Simulation summary

monoclinic yttrium oxide by the learned potential PET-MAD, at its own relaxed structure and not DFT's => mean atomic volume of the MLFF-optimized structure 14.14 Å³/atom, E_f (MLIP energies, MLIP-relaxed geometries) -3.798 eV/atom, ΔE_MLIP vs. competing phases (all phases MLIP-relaxed) 96 meV per atom; vs lab value: Y2O3 (C-type, Ia-3): formation enthalpy -1905 kJ/mol; Y2O3 (Ia-3): volume 15.07 Å³/atom (298 K, diffraction)
copper(II) phosphide (Cu₃P₂) (R3m, no. 160) by the learned potential PET-MAD, at its own relaxed structure and not DFT's => mean atomic volume of the MLFF-optimized structure 15.16 Å³/atom, E_f (MLIP energies, MLIP-relaxed geometries) 0.035 eV/atom, ΔE_MLIP vs. competing phases (all phases MLIP-relaxed) 147 meV per atom